First-principles data

CsLuCl2Br2 in R3m (under 1 GPa pressure) was studied in DFT (PBEsol) (remark: doubtful), where its electron effective mass m* equals 1.40 mₑ.

MgCd2Hg2Te5 in Cm was studied in PBE0, where its calculated smallest direct gap equals 1.618 eV.

Zr6RuGa2 in P-62m was studied in DFT-LDA, where its calculated energy band gap equals 0.00 eV.

Within DFT (r2SCAN), BaRhSbO6 in P-31c (in the BaRhBiO6 lattice) is found to have a ⟨dNN⟩ of 2.077 Å and a mean distance between the antimony site and the 6 closest atoms of 2.024 Å.

Within DFT (r2SCAN), In2Al5P3As4 in R3m is found to have an electron effective mass m* of 0.34 mₑ.

Within MACE-MPA-0 (machine-learned potential), tetragonal YSi2 is found to have an atomic volume of 19.1 A^3/atom. Measurements on YSi2 (P6/mmm) find a volume of 17.71 Å³/atom (diffraction).

Within hybrid DFT (HSE06), Ta2SnSi3C6 in P1 (in the Ge2SnSi3C6 lattice) is found to have an average DOS within approximately ±0.4 eV of the Fermi level of 0.168 states/eV per atom.

MgCdZnHgTe4 in Pmm2 was studied in PET-OMAD-S (machine-learned potential), where its ΔHf equals -0.42 eV/atom.

Sr2In6Ga in P-3m1 (in the Sr2In6Sn lattice) was studied in DFT (r2SCAN), where its bulk modulus equals 33 GPa.

Within DFT (r2SCAN), thortveitite-type Y2Si2O7 is found to have an a-axis length of 6.883 Å, a b-axis length of 8.994 Å, a cell parameter along the c axis of 4.736 Å, a density of 4.004 g cm⁻³, a ⟨dNN⟩ of 1.741 Å and a conventional unit cell angle β of 101.8 °. Experimentally, it has a = 6.873, b = 8.97, c = 4.718 Å (298 K, on the paper's own axes) and a density of 4.05 g/cm³ (keiviite, monoclinic, thortveitite group).

CH5NO2 in Pc was studied in DD-RSH-CAM, where its calculated smallest direct gap equals 10.31 eV.

MgLa2CoCu in P4/mmm was studied in SCAN (remark: doubtful: it includes the strain energy of another functional's geometry), where its ΔHf equals 0.05 eV/atom.

Within SevenNet-l3i5 (machine-learned potential), Ag12CuAu in Cmmm (uniaxially strained by +0.5% along [100]) is found to have an atomic volume of 17.7 A^3/atom.

Within DFT (r2SCAN), K2TlAs in Amm2 is found to have a G_Hill of 8.47 GPa, an isotropic Young's modulus in the Voigt–Reuss–Hill (VRH) scheme of 21.88 GPa, a Poisson's ratio (Voigt–Reuss–Hill average) of 0.292, a longitudinal sound velocity vl (polycrystalline) of 2.647 km s⁻¹, an aggregate shear-wave velocity VS of 1.435 km s⁻¹ and an elastic-constant Debye temperature TD of 144.2 K.

BaAu2GeS2Se2 in P21212 was studied in DFT (PBEsol), where its electron effective mass m* equals 0.47 mₑ.

Nb3W2Mo4 in P-3m1 was studied in hybrid DFT (HSE06), where its ΔHf equals -0.11 eV/atom.

SnV4CGe4 in I-4m2 was studied in DFT (r2SCAN), where its density equals 5.069 g cm⁻³, its ⟨dNN⟩ equals 2.364 Å, its a-axis length equals 4.000 Å, its cell parameter along the c axis equals 25.60 Å and its mean distance between the vanadium site and the 4 closest atoms equals 2.387 Å.

Within DFT (r2SCAN), Zr3NiLiCuAl3 in P-62c (under 6 GPa pressure) is found to have an atomic volume of 15.8 A^3/atom.

Within DFT-LDA, Ge2BiSbTe6 in Cm is found to have an average DOS within approximately ±0.2 eV of the Fermi level of 0.330 states/eV per atom.

Within DFT (r2SCAN), LiLa2FeO6 in R-3 (-3% biaxial strain in the (11-20) plane) (remark: not the ground state) is found to have a net magnetization of 0.30 μ_B/atom.

Within DFT (r2SCAN), tetragonal SrRuO3 in I4/mcm (biaxially strained by +1.2% in the (100) plane) is found to have an atomic volume of 12.3 A^3/atom. Measurements on unstrained SrRuO3 (Pnma) find a volume of 12.08 Å³/atom (diffraction).

BiWN3 in R3c was studied in DFT (r2SCAN), where its density equals 10.93 g cm⁻³, its ⟨dNN⟩ equals 1.981 Å, its a-axis length equals 5.657 Å, its cell parameter along the c axis equals 14.30 Å and its mean distance between the bismuth site and the 6 closest atoms equals 2.476 Å.

Within DFT (r2SCAN), Sr2PtNiO6 in R-3 (biaxially strained by -1% in the (11-20) plane) is found to have a strain energy Es of 1.864 meV/atom and a ⟨σ∥⟩ (tension positive) of -2.392 GPa.

VCu5 in Cmmm (in the VNi5 lattice) was studied in DFT (r2SCAN), where its ⟨dNN⟩ equals 2.447 Å and its mean distance between the copper site and the 12 closest atoms equals 2.474 Å.

Within DFT (r2SCAN), LuAgO2 in P63/mmc is found to have a bulk modulus of 124 GPa.

USn in P4/mmm was studied in DFT-LDA, where its average DOS within approximately ±0.2 eV of the Fermi level equals 2.232 states/eV per atom, its avg. Fermi velocity vF equals 1.693 10⁵ m/s, its electron spin polarization in an energy window around EF equals 45.18 % and its maximum local spin moment equals 1.615 Bohr magnetons.

CuZr in Cm (uniaxially strained by -3% along [001]) was studied in SevenNet-l3i5 (machine-learned potential), where its strain energy Es equals 2.005 meV/atom and its uniaxial stress (tension positive) equals -1.194 GPa.

Within TASK, HfS2 in Pnma is found to have a calculated smallest direct gap of 1.185 eV.

La2Sc2In2O in I4/mmm was studied in DFT (r2SCAN), where its atomic volume equals 24.9 A^3/atom.

Within BEEF-vdW, Y2ZnN in Cmcm is found to have an average DOS within approximately ±0.2 eV of the Fermi level of 0.485 states/eV per atom.

Within AM05, Zr2TiAg3 in P4/mmm (remark: doubtful: it includes the strain energy of another functional's geometry) is found to have a ΔHf of 0.00 eV/atom.

Within r²SCAN+rVV10, CrCoPt6 in P4mm (-1% biaxial strain in the (001) plane) is found to have a net magnetization of 0.00 μ_B/atom.